When WMo (Imma) (started as C2/m) is calculated with DFT (PBEsol), the density ρ is 14.98 g/cm³, the mean nearest-neighbor separation is 2.718 Å, the cell parameter a is 3.138 Å, the unit-cell parameter b is 4.448 Å, the unit-cell parameter c is 8.887 Å and the minimum nearest-neighbour distance for W is 2.718 Å.

When orthorhombic Ag3Cu4Al5 (No. 35) (at a pressure of 5 GPa) is calculated with DFT (PBEsol) (remark: doubtful), the N(E) within ~0.4 eV of E_F is 0.277 states/eV per atom.

We ran DFT (PBEsol) on trigonal Zn6S5Se (No. 156) (-3% equibiaxial strain in (0001), other strain components zero) and found that its calculated direct gap E_g,dir is 1.655 eV.

In the lab, unstrained YNbO4 (C2/c) shows a volume of 12.36 Å³/atom (diffraction). When monoclinic YNbO4 (yttrium niobate) (No. 4) ((001) biaxial strain, ε = -1%) is calculated with r2SCAN meta-GGA, the volume is 11.8 Å3/atom.